{"compound": "Nb5CrMn4", "space_group": "P4/mmm", "method": "vdW-DF2", "electronic DOS in a window of about ±0.2 eV centered on the Fermi energy [states/eV per atom]": 0.612, "highest spin moment of any atom [μ_B]": 0.004}
{"compound": "orthorhombic RuMo₃CN", "space_group": "Imm2", "system": "+0.5% [100] uniaxial strain", "method": "r²SCAN", "remark": "doubtful: the average over energy may be far from the value at the Fermi level itself, and can even change the other way", "electronic DOS in a window of about ±0.2 eV centered on the Fermi energy [states/eV per atom]": 0.646}
{"compound": "tetragonal Ga₃Co₄Cr", "space_group": "P4/mmm", "system": "at 12 GPa", "method": "LDA", "electronic DOS in a window of about ±0.2 eV centered on the Fermi energy [states/eV per atom]": 0.743, "spin polarisation in the vicinity of the Fermi level [%]": 51.44, "highest spin moment of any atom [μ_B]": 1.353, "magnetocrystalline anisotropy energy E_MCA (positive favors an easy axis) [meV atom⁻¹]": 0.036, "MCA energy density (+ easy axis, − easy plane) [MJ/m³]": 0.543, "orbital contribution to the magnetic moment of the most magnetic element [μ_B]": 0.005}
{"compound": "SrEuAg4Sn4", "space_group": "P4mm", "method": "PBEsol", "remark": "doubtful", "electronic DOS in a window of about ±0.2 eV centered on the Fermi energy [states/eV per atom]": 0.946}
{"compound": "hexagonal InRhU", "space_group": "P-62m", "system": "biaxially strained by +1.5% in the (0001) plane, cell otherwise fixed", "method": "HSE06", "electronic DOS in a window of about ±0.2 eV centered on the Fermi energy [states/eV per atom]": 0.630, "spin polarisation in the vicinity of the Fermi level [%]": 8.67, "highest spin moment of any atom [μ_B]": 2.096}
{"compound": "tetragonal AlRu₂Ti₃", "space_group": "P4/mmm", "system": "constrained to the Ti₃Cu₂Al lattice", "method": "TM", "electronic DOS in a window of about ±0.2 eV centered on the Fermi energy [states/eV per atom]": 0.836}
{"compound": "monoclinic Ir₂Nb", "space_group": "C2/m", "system": "constrained to the CrIr₂ lattice", "method": "BEEF-vdW", "electronic DOS in a window of about ±0.2 eV centered on the Fermi energy [states/eV per atom]": 0.867}
{"compound": "cubic GaRu₃", "space_group": "Fm-3m", "method": "LDA (VWN)", "electronic DOS in a window of about ±0.2 eV centered on the Fermi energy [states/eV per atom]": 1.161, "mean Fermi speed [10⁵ m/s]": 2.003, "spin polarisation in the vicinity of the Fermi level [%]": -0.32, "highest spin moment of any atom [μ_B]": 0.634}
{"compound": "La2FeTe", "space_group": "R-3m", "method": "LAK", "electronic DOS in a window of about ±0.2 eV centered on the Fermi energy [states/eV per atom]": 0.390, "mean Fermi speed [10⁵ m/s]": 2.384, "spin polarisation in the vicinity of the Fermi level [%]": -44.63, "highest spin moment of any atom [μ_B]": 2.636}
{"compound": "tetragonal Sn₄Cu₃Co", "space_group": "P4/mmm", "method": "r²SCAN", "electronic DOS in a window of about ±0.2 eV centered on the Fermi energy [states/eV per atom]": 0.543}
{"compound": "hexagonal Cu₃Mo", "space_group": "P6₃/mmc", "method": "r²SCAN", "electronic DOS in a window of about ±0.2 eV centered on the Fermi energy [states/eV per atom]": 0.746, "relative energy E_rel (reference: Pmmn structure) [meV atom⁻¹]": 1.70}
{"compound": "tetragonal Rh₆MnTa", "space_group": "P4/mmm", "method": "PBEsol", "electronic DOS in a window of about ±0.2 eV centered on the Fermi energy [states/eV per atom]": 0.944, "spin polarisation in the vicinity of the Fermi level [%]": 33.13, "highest spin moment of any atom [μ_B]": 3.014}
{"compound": "Cd4SSe3", "space_group": "P4/mmm", "method": "LDA", "electronic DOS in a window of about ±0.2 eV centered on the Fermi energy [states/eV per atom]": 0.301}
{"compound": "hexagonal SnTi₂", "space_group": "P6₃/mmc", "system": "+1.5% [11-20] uniaxial strain", "method": "PBEsol", "electronic DOS in a window of about ±0.2 eV centered on the Fermi energy [states/eV per atom]": 0.622, "strain energy E_s [meV atom⁻¹]": 2.108, "uniaxial tensile stress (negative in compression) [GPa]": 2.496}
{"compound": "FeAl", "space_group": "Pm-3m", "system": "+2% uniaxial strain along [110]", "lab value": "unstrained FeAl (Pm-3m): ordered moment 0 μB (for Fe)", "method": "r²SCAN+SOC", "remark": "doubtful: the run may have ended in a false, metastable or unconverged electronic or spin state", "electronic DOS in a window of about ±0.2 eV centered on the Fermi energy [states/eV per atom]": 1.308, "highest spin moment of any atom [μ_B]": 1.803, "largest single-atom μ_orb (magnitude) [μ_B]": 0.069}
{"compound": "cubic InFeCe₃", "space_group": "Pm-3m", "method": "PBEsol", "electronic DOS in a window of about ±0.2 eV centered on the Fermi energy [states/eV per atom]": 3.860}
{"compound": "tetragonal Ga₅CuRu₄", "space_group": "P4/mmm", "method": "r²SCAN", "electronic DOS in a window of about ±0.2 eV centered on the Fermi energy [states/eV per atom]": 0.575}
{"compound": "Fe3Al4", "space_group": "I4/mmm", "method": "HSE06", "electronic DOS in a window of about ±0.2 eV centered on the Fermi energy [states/eV per atom]": 0.245, "spin polarisation in the vicinity of the Fermi level [%]": -41.08, "highest spin moment of any atom [μ_B]": 2.895}
{"compound": "cubic Pt₇Ge", "space_group": "Fm-3m", "system": "-1% [110] uniaxial strain", "method": "PBEsol", "electronic DOS in a window of about ±0.2 eV centered on the Fermi energy [states/eV per atom]": 1.066, "strain energy E_s [meV atom⁻¹]": 0.923, "uniaxial tensile stress (negative in compression) [GPa]": -1.942}
{"compound": "orthorhombic ZnPt", "space_group": "Pmmn", "method": "PBEsol+SOC", "electronic DOS in a window of about ±0.2 eV centered on the Fermi energy [states/eV per atom]": 0.344}
{"compound": "1T-niobium diselenide", "system": "sheared by +4.5% between the [0001] and [11-20] axes", "method": "TM", "electronic DOS in a window of about ±0.2 eV centered on the Fermi energy [states/eV per atom]": 0.606, "mean Fermi speed [10⁵ m/s]": 4.540}
{"compound": "tetragonal Cd₄HfSc₃", "space_group": "P4/mmm", "system": "constrained to the Sc₃HfZn₄ lattice", "method": "r²SCAN", "remark": "doubtful: the average over energy may be far from the value at the Fermi level itself, and can even change the other way", "electronic DOS in a window of about ±0.2 eV centered on the Fermi energy [states/eV per atom]": 0.891}
{"compound": "tetragonal ZnCo₂W", "space_group": "P4/mmm", "system": "biaxially strained by -2.4% in the (001) plane, cell otherwise fixed", "method": "LDA", "electronic DOS in a window of about ±0.2 eV centered on the Fermi energy [states/eV per atom]": 0.675, "mean Fermi speed [10⁵ m/s]": 4.192, "strain energy E_s [meV atom⁻¹]": 26.75, "⟨σ_∥⟩ (tension positive) [GPa]": -15.89}
{"compound": "Sr4GaSi3", "space_group": "Pmm2", "method": "N12", "electronic DOS in a window of about ±0.2 eV centered on the Fermi energy [states/eV per atom]": 0.418}
{"compound": "tetragonal CoLaAs", "space_group": "I4₁md", "method": "r²SCAN", "remark": "doubtful: a missing or small moment may come from starting with too little spin, or none", "electronic DOS in a window of about ±0.2 eV centered on the Fermi energy [states/eV per atom]": 0.995, "G_VRH [GPa]": 40.00, "Hill Young's modulus E_H [GPa]": 106.7, "single-crystal elastic constant C11 [GPa]": 152.9, "single-crystal elastic constant C12 [GPa]": 76.87, "single-crystal elastic constant C13 [GPa]": 84.25}
{"compound": "tetragonal ruthenium dioxide", "space_group": "P4₂/mnm", "method": "rev-vdW-DF2", "electronic DOS in a window of about ±0.2 eV centered on the Fermi energy [states/eV per atom]": 0.585}
{"compound": "TaSn2SSe5", "space_group": "P3m1", "method": "HSE06+D3(BJ)", "electronic DOS in a window of about ±0.2 eV centered on the Fermi energy [states/eV per atom]": 0.205}
{"compound": "orthorhombic Al₆AgCoRu₂", "space_group": "Amm2", "system": "at 5 GPa", "method": "r²SCAN+SOC", "electronic DOS in a window of about ±0.2 eV centered on the Fermi energy [states/eV per atom]": 0.345}
{"compound": "hexagonal Cu₆SbSn", "space_group": "P-6m2", "method": "HISS", "electronic DOS in a window of about ±0.2 eV centered on the Fermi energy [states/eV per atom]": 0.158}
{"compound": "CrNb9", "space_group": "P4/mmm", "method": "BEEF-vdW", "electronic DOS in a window of about ±0.2 eV centered on the Fermi energy [states/eV per atom]": 1.466}
{"compound": "orthorhombic NiNb₅", "space_group": "Cmmm", "method": "PBEsol", "electronic DOS in a window of about ±0.2 eV centered on the Fermi energy [states/eV per atom]": 0.987}
{"compound": "trigonal IrRu₂O₆", "space_group": "P-3m1", "system": "biaxially strained by +1.6% in the (0001) plane", "method": "AM05", "electronic DOS in a window of about ±0.2 eV centered on the Fermi energy [states/eV per atom]": 0.339}